Calculated properties

crystal; space group; case; theory; remark; energy of formation [eV per atom]; experiment
monoclinic CePd2Al8; C2/m; -; rVV10; doubtful: it includes the strain energy of another functional's geometry; -0.50; -
monoclinic Ni2Pt2TiSi3; P2; -; DFT (LDA); doubtful: it includes the strain energy of another functional's geometry; -0.55; -
rhombohedral WRuNiSi3; R3m; -; r2SCAN+rVV10; doubtful: it includes the strain energy of another functional's geometry; -0.16; -
Pb3Sn2S2Se3; R3m; -; DFT-HSE06; -; -0.50; -
rutile-type ruthenium dioxide; -; -; MACE-MPA-0 (machine-learned potential); -; -1.17; formation enthalpy = -305.1 kJ/mol (298 K, Kubaschewski thermochemical tables)
triclinic ZnAl2SeTe3; P1; -; vdW-DF2; -; -0.69; -
Cu3Ga3S4O2; P-1; -; DFT-r2SCAN; doubtful: it includes the strain energy of another functional's geometry; -0.76; -
Be2Zn3Se5; R3m; -; vdW-DF2; doubtful: it includes the strain energy of another functional's geometry; -0.71; -
monoclinic HfZrNb2Se6Te2; Pm; -; DFT-PBEsol; doubtful: it includes the strain energy of another functional's geometry; -0.94; -
tetragonal Mg2Pt; I4/mcm; -; DFT-PBEsol; -; -0.67; formation enthalpy = -195.6 kJ/mol, or -0.6758 eV/atom (powder, 298 K, solution calorimetry in tin)
tetragonal RbIn4I5; I4/m; -; PET-OMAD-S (machine-learned potential); -; -0.72; -
orthorhombic SrSnZnSb2; Cmc2_1; -; DFT-PBEsol; doubtful: it relaxed to a cell whose proportions differ from the given one's by over 8%; -0.41; -
ZnIr2Sn2; P-3m1; -; SOGGA; doubtful: it includes the strain energy of another functional's geometry; -0.23; -
triclinic Fe3PdPtNi2; P-1; -; DFT-HSE06; doubtful: it includes the strain energy of another functional's geometry; -0.23; -
cubic SrPdSi; P2_13; -; DFT-r2SCAN; -; -0.81; -
orthorhombic La3YPtCu3; Pmm2; -; MACE-MPA-0 (machine-learned potential); -; -0.45; -
monoclinic Mg2CdHgZn2Te6; C2; -; PET-OMat-S (machine-learned potential); -; -0.54; -
Cu6BiAsTe8; Amm2; -; DFT-PBEsol; -; -0.01; -
trigonal Hf2S3Se; P-3m1; -; PET-OMat-S+D3(BJ) (machine-learned potential); -; -1.61; -
tetragonal Y3CuZnAg; I4/mmm; -; DFT-r2SCAN; -; -0.32; -
monoclinic RhSbSe4; C2/m; isolated sheet, 1-layer-thick film; DFT-r2SCAN; doubtful: it includes the strain energy of another functional's geometry; -0.38; -
hexagonal Nb2Mn3Si; P6_3/mmc; -; DFT-HSE06; doubtful; -0.01; -
rhombohedral Li4SrBi2; R-3m; -; PET-MAD-S 1.6 (machine-learned potential); -; -0.81; -
triclinic Ag3AuC4N4S4; P1; -; AM05; doubtful: it includes the strain energy of another functional's geometry; 0.33; -
monoclinic HgMgZn2Te4; Pm; -; DFT-PBEsol; -; -0.43; -
orthorhombic La5YIn6; Immm; -; DFT-HSE06; doubtful: it includes the strain energy of another functional's geometry; -0.63; -
monoclinic ZrSn3Te7S; Pm; -; MACE-MPA-0 (machine-learned potential); doubtful: it includes the strain energy of another functional's geometry; -0.34; -
orthorhombic Mg3TaTi2Os6; Cmmm; -; DFT-r2SCAN; -; -0.18; -
MgZnSi2Sb2As2; C2; -; mBEEF; -; -0.15; -
monoclinic YWN3; C2/m; -; DFT-r2SCAN; -; -1.16; -
monoclinic Rb2PdSSe; Cm; -; mBEEF; doubtful: it includes the strain energy of another functional's geometry; -1.04; -
triclinic Rb3KSn2I12; P1; -; rSCAN; doubtful: it includes the strain energy of another functional's geometry; -1.16; -